Simulation summary

AlGeSb (space group P-3m1, no. 164) by HSE12s+SOC → computed band gap 0.0 eV
TaW5 (space group P-3m1, no. 164) by SG4 → computed band gap 0.0 eV
CsK2Br3 (space group P-3m1) by HSE06 → computed band gap 5.4 eV
Cs3AuI2 (space group I4/mmm, no. 139) by DD-RSH-CAM → computed band gap 4.6 eV
InGaSSe (space group R3m), -1% biaxial strain in the (0001) plane by vdW-DF3-opt1 → computed band gap 0.6 eV
CuHg2AlSe4 (space group I-42m, no. 121) by HSE06 → computed band gap 0.9 eV
AgNiCu2 (space group Pmm2, no. 25) by HSE06 → computed band gap 0.0 eV
L21 VRu2Si, at a pressure of 7.5 GPa by PBEsol (remark: not the ground state) → computed band gap 0.0 eV
K2CdSnO4 (space group I-4, no. 82) by HSE06 → computed band gap 3.2 eV
Pt5SnP (space group P4/mmm, no. 123) by HSEsol → computed band gap 0.0 eV
Mo2WRu3Ni6 (space group C2/m, no. 12), (001) in-plane biaxial strain of -3.6%, no out-of-plane cell relaxation by HISS → computed band gap 0.0 eV
In4AlAsN2Sb2 (space group Cm, no. 8) by HSE06 → computed band gap 0.0 eV
Na2AgPO4 (space group I-42m, no. 121) by HSE06 → computed band gap 3.4 eV
AlB2-type CrB2, +0.75% biaxial strain parallel to (11-20) by PBEsol → computed band gap 0.0 eV; vs experiment: unstrained CrB2 (P6/mmm): band gap = 0 eV (a metal, no gap)
ScPdAgZn (space group F-43m, no. 216) by HSE03+SOC → computed band gap 0.0 eV
Fe2BiSbO8 (space group Immm, no. 71) by HSE06 (remark: not the ground state; doubtful) → computed band gap 1.6 eV
CaYPd4Mg2 (space group P-6m2, no. 187) by r2SCAN → computed band gap 0.0 eV
NaLi2ScP2 (space group P-3m1, no. 164) by HSE06 → computed band gap 1.0 eV
SnCaF4 (space group P4/mmm) by r2SCAN → computed band gap 3.7 eV
Nb2Ti2GeSi (space group P4mm, no. 99) by WC → computed band gap 0.0 eV
ordered AlP0.5Sb0.5 (space group Pmc2_1, no. 26), -0.5% biaxial strain parallel to (001) by PBE0 → computed band gap 2.1 eV
GaAl2P3 (space group I-4m2, no. 119) by HSE06 → computed band gap 2.3 eV
MgHgO2 (space group C2/c) by HSE06 → computed band gap 3.2 eV
Zn2Cd2SSe2Te (space group Cm, no. 8) by GW (G₀W₀@HSE06) → computed band gap 1.8 eV
YGeTe3 (space group P-31m, no. 162), lattice parameters set to ScGeTe3 values by HSE06+D3(BJ) → computed band gap 0.5 eV
Ni2CuIn (space group P4/mmm, no. 123) by LDA → computed band gap 0.0 eV
NbV2C (space group Cmcm) by HSE06 → computed band gap 0.0 eV
ordered TiCd0.75Hg0.25 (space group I4/mmm, no. 139) by HSE06 → computed band gap 0.0 eV
Bi2GeS (space group I-42d), on the lattice of Tl2GeS by PBEsol+D3(BJ) → computed band gap 0.0 eV
Mg4ZnS2TeSe2 (space group Cm, no. 8) by HSE06 → computed band gap 2.6 eV
YHSe2 (space group P21/m) by DD-PBE0 → computed band gap 3.0 eV
LiIrNiGa (space group Imm2, no. 44) by BEEF-vdW → computed band gap 0.0 eV